{"compound": "ScBiFe2O6", "space_group": "R3", "system": "spins ferromagnetic", "method": "r²SCAN+rVV10", "largest local magnetic moment (spin contribution) [μ_B]": 3.846}
{"compound": "TiNbSi4", "space_group": "F222", "system": "+0.5% biaxial strain in the (100) plane", "method": "PBEsol", "near-Fermi-level density of states (DOS, window half-width ≈ 0.2 eV) [states/eV per atom]": 0.264, "E_strained − E_unstrained [meV/atom]": 0.811, "mean biaxial stress (tension positive) [GPa]": 2.043}
{"compound": "Cd4S2TeSe", "space_group": "Pmm2", "system": "Pm order with 62% unlike pairs", "method": "Stillinger-Weber (force field)", "total energy with respect to the Pm configuration with 46% unlike-atom pairs [meV/atom]": 2.174}
{"compound": "Cs₂PtCl₄", "space_group": "P4/mmm, #123", "observed": "Cs2PtCl4 (Cmcm): volume = 37.50 Å³/atom (diffraction)", "method": "PBE", "average volume per atom [Å³ per atom]": 40}
{"compound": "ZnIn2GeO6", "space_group": "I4/m", "method": "MACE-MPA-0 (machine-learned potential)", "average volume per atom [Å³ per atom]": 11}
{"compound": "GaAl₂", "space_group": "P3̄m1, #164", "system": "+3% uniaxial strain along [0001]", "method": "PBE", "lattice constant a [angstrom]": 2.879, "c-axis lattice parameter [angstrom]": 7.295, "mass density [g/cc]": 3.923, "average nearest-neighbor distance [angstrom]": 2.879, "smallest first-neighbour distance of gallium [angstrom]": 2.879, "maximum first-shell Ga–neighbour separation r_max [angstrom]": 2.965}
{"compound": "TiTa", "space_group": "R3̄m, #166", "method": "PET-OMAD-S (machine-learned potential)", "ΔEf [eV per atom]": 0.1}
{"compound": "InGaAl₂Sb₄", "space_group": "Cm, #8", "system": "+1% uniaxial strain along [001], other dimensions held", "method": "PBEsol", "average nearest-neighbor distance [angstrom]": 2.676, "smallest first-neighbour distance of indium [angstrom]": 2.788, "maximum first-shell In–neighbour separation r_max [angstrom]": 2.817}
{"compound": "MnRuPt₄Al₂", "space_group": "R3̄m, #166", "method": "PBEsol", "remark": "doubtful", "average volume per atom [Å³ per atom]": 14}
{"compound": "TiMo₂SnSe₈", "space_group": "C2/m, #12", "method": "optB86b-vdW", "calculated Eg [eV]": 0.0}
{"compound": "NbW₃", "space_group": "Ama2, #40", "method": "PBE", "ΔEf [eV per atom]": 0.1}
{"compound": "wurtzite InN", "space_group": "P63mc", "observed": "band gap = 0.7 eV (photoluminescence)", "method": "B3LYP", "calculated Eg [eV]": 1.0}